crystal  space group  theory  total (electronic + ionic) dielectric constant  expt.
Hf3SnO8  P-43m  DFT (PBEsol)  34  Hf3SnO8 (alloy, Pbcn): static permittivity = 13 (dielectric measurement)